| compound | space group | case | method | remark | result | expt. |
|---|---|---|---|---|---|---|
| Al5RuTi | P4/mmm | (001) plane strained biaxially by -3% | rMS-RPBEl | - | electronic DOS in a window of about ±0.2 eV centered on the Fermi energy 0.365 states/eV per atom; strain energy 20.29 meV atom⁻¹; average in-plane stress (tensile positive) -6.813 GPa | - |
| AlCoNiTa | F-43m | - | r²SCAN | doubtful: a missing or small moment may come from starting with too little spin, or none | electronic DOS in a window of about ±0.2 eV centered on the Fermi energy 0.944 states/eV per atom; ⟨vF⟩ 2.292 10⁵ m/s | - |
| Ni7Rh3 | C2/m | (100) plane strained biaxially by +2% | mBEEF | - | electronic DOS in a window of about ±0.2 eV centered on the Fermi energy 0.938 states/eV per atom; near-EF spin polarization -54.47 %; largest atomic spin magnetic moment 0.950 Bohr magnetons | - |
| B3V2Zr2 | C2/m | - | r²SCAN | - | electronic DOS in a window of about ±0.2 eV centered on the Fermi energy 0.576 states/eV per atom | - |
| Co4PSi3Y2 | P4mm | NM calculation | SOGGA | - | electronic DOS in a window of about ±0.2 eV centered on the Fermi energy 0.656 states/eV per atom; E − E(FM start) 1.25 meV per Co atom | - |
| 1T-Te2Ti | - | - | LDA | - | electronic DOS in a window of about ±0.2 eV centered on the Fermi energy 0.479 states/eV per atom; ⟨vF⟩ 4.662 10⁵ m/s | - |
| CuSb | P21/m | P = 2 GPa | LDA | - | electronic DOS in a window of about ±0.2 eV centered on the Fermi energy 0.409 states/eV per atom; ⟨vF⟩ 9.608 10⁵ m/s | - |
| C2Sc2Ta | C2/c | (001) plane strained biaxially by -1% | HISS+SOC | - | electronic DOS in a window of about ±0.2 eV centered on the Fermi energy 0.240 states/eV per atom; strain energy 3.393 meV atom⁻¹; average in-plane stress (tensile positive) -3.861 GPa | - |
| HfLu3N4Sc | Cm | sheared by +3% between the [010] and [100] axes | optPBE-vdW | - | electronic DOS in a window of about ±0.2 eV centered on the Fermi energy 0.318 states/eV per atom | - |
| Ni3Au | I4/mmm | - | r²SCAN | - | electronic DOS in a window of about ±0.2 eV centered on the Fermi energy 1.350 states/eV per atom; near-EF spin polarization -76.61 %; largest atomic spin magnetic moment 0.729 Bohr magnetons | - |
| Mn4NiPd | Amm2 | - | r²SCAN | - | electronic DOS in a window of about ±0.2 eV centered on the Fermi energy 1.134 states/eV per atom | - |
| ordered In0.75Ga0.25As | I4/mmm | P = 1 GPa | HSE | - | electronic DOS in a window of about ±0.2 eV centered on the Fermi energy 0.504 states/eV per atom | - |
| Co3Fe2Ni2Pt | Cmmm | - | LDA | - | electronic DOS in a window of about ±0.2 eV centered on the Fermi energy 0.912 states/eV per atom; near-EF spin polarization -33.36 %; polycrystalline shear modulus in the Voigt-Reuss-Hill approximation 117.9 GPa; Young's modulus E in the Hill approximation 306.2 GPa; largest atomic spin magnetic moment 2.610 Bohr magnetons; atomic orbital magnetic moment (most magnetic element) 0.063 Bohr magnetons | - |
| As2Si2TaV | P4mm | (110) plane strained biaxially by +3.6% | r2SCAN+SOC | - | electronic DOS in a window of about ±0.2 eV centered on the Fermi energy 0.237 states/eV per atom | - |
| BaO6PW | P312 | - | vdW-DF-cx | - | electronic DOS in a window of about ±0.2 eV centered on the Fermi energy 0.300 states/eV per atom | - |
| Ba2In7Sn | P-4m2 | -1.5% uniaxial strain along [110] | PBEsol+D3(BJ) | doubtful | electronic DOS in a window of about ±0.2 eV centered on the Fermi energy 0.297 states/eV per atom | - |
| Bi3Ga4Sb | R3m | - | GGA-PBEsol | - | electronic DOS in a window of about ±0.2 eV centered on the Fermi energy 0.082 states/eV per atom | - |
| HfFeIr2 | P4/mmm | - | r2SCAN+SOC | - | electronic DOS in a window of about ±0.2 eV centered on the Fermi energy 1.013 states/eV per atom; largest atomic spin magnetic moment 2.701 Bohr magnetons; largest absolute orbital contribution to an atom's magnetic moment 0.085 Bohr magnetons | - |
| Mn3Sn | P63/mmc | - | HSE | - | electronic DOS in a window of about ±0.2 eV centered on the Fermi energy 0.409 states/eV per atom; near-EF spin polarization -29.18 %; largest atomic spin magnetic moment 3.583 Bohr magnetons | ordered moment 3 μB (for Mn, by neutron diffraction) |
| Ru3GaGe2 | P6/mmm | - | GGA-PBEsol | doubtful | electronic DOS in a window of about ±0.2 eV centered on the Fermi energy 1.219 states/eV per atom | - |
| C3Si2 | Imma | - | r2SCAN+D3(BJ)-ATM | - | electronic DOS in a window of about ±0.2 eV centered on the Fermi energy 0.210 states/eV per atom | - |
| Ge4Ni3Sr2Zn | P-4m2 | at the lattice parameters of Sr2Pt3ZnGe4 | GGA-PBEsol | - | electronic DOS in a window of about ±0.2 eV centered on the Fermi energy 0.544 states/eV per atom | - |
| Co3CuRu3 | R3m | - | GGA-PBEsol | - | electronic DOS in a window of about ±0.2 eV centered on the Fermi energy 1.210 states/eV per atom; near-EF spin polarization -14.19 %; largest atomic spin magnetic moment 1.489 Bohr magnetons | - |
| ordered SnS0.5Se1.5 | P3m1 | - | TASK | - | electronic DOS in a window of about ±0.2 eV centered on the Fermi energy 0.234 states/eV per atom | - |
| HfMoN2 | P-6m2 | (10-10) plane strained biaxially by -0.75% | LDA | - | electronic DOS in a window of about ±0.2 eV centered on the Fermi energy 0.370 states/eV per atom | - |
| Al3Ti | Fm-3m | - | TPSS | - | electronic DOS in a window of about ±0.2 eV centered on the Fermi energy 1.023 states/eV per atom; ⟨vF⟩ 3.181 10⁵ m/s | - |
| CCrFe2Sn | P4/mmm | +2% equibiaxial strain in (001), other strain components zero | r²SCAN | - | electronic DOS in a window of about ±0.2 eV centered on the Fermi energy 0.686 states/eV per atom; near-EF spin polarization -14.56 %; largest atomic spin magnetic moment 2.381 Bohr magnetons | - |
| AgNOZr | P4/mmm | P = 5 GPa | r²SCAN | - | electronic DOS in a window of about ±0.2 eV centered on the Fermi energy 0.221 states/eV per atom; ⟨vF⟩ 6.304 10⁵ m/s | - |
| Sr2RuZnO6 | I4/m | - | r2SCAN+D3(BJ)-ATM | - | electronic DOS in a window of about ±0.2 eV centered on the Fermi energy 0.410 states/eV per atom; near-EF spin polarization 100 %; largest atomic spin magnetic moment 1.205 Bohr magnetons | - |
| Ba2IrC6 | Fm-3m | - | HSE | - | electronic DOS in a window of about ±0.2 eV centered on the Fermi energy 0.681 states/eV per atom | - |
| Fe2Hf | Fd-3m | at the lattice parameters of HfMo2 | PBEsol+SOC | - | electronic DOS in a window of about ±0.2 eV centered on the Fermi energy 0.597 states/eV per atom; largest atomic spin magnetic moment 2.356 Bohr magnetons; largest absolute orbital contribution to an atom's magnetic moment 0.061 Bohr magnetons | - |
| Ga2Pt4ScTa | P-6m2 | P = 6 GPa | r²SCAN | - | electronic DOS in a window of about ±0.2 eV centered on the Fermi energy 0.408 states/eV per atom | - |